Simulation summary

monoclinic GaAlO₃ (C2/m) / SCAN / computed E_gap: 4.05 eV [experiment: GaAlO3 (alloy, R-3c): band gap = 6.45 eV (film, XPS energy-loss onset)]
low cristobalite (silica), (001)-oriented surface, 5.3 Å film / HSE06@PBE / computed lowest direct band-gap energy E_dir: 5.278 eV [experiment: bulk SiO2 (P42/mnm): optical gap = 8.75 eV (single crystal, 290 K, optical absorption threshold)]